Computed values

When orthorhombic inverse perovskite Sr3SiO is calculated with HSE, the calculated minimum direct energy gap is 0.76 eV and the calculated band gap with SOC is 0.75 eV. In the lab, it shows a band gap of 0.84 eV (powder, diffuse reflectance).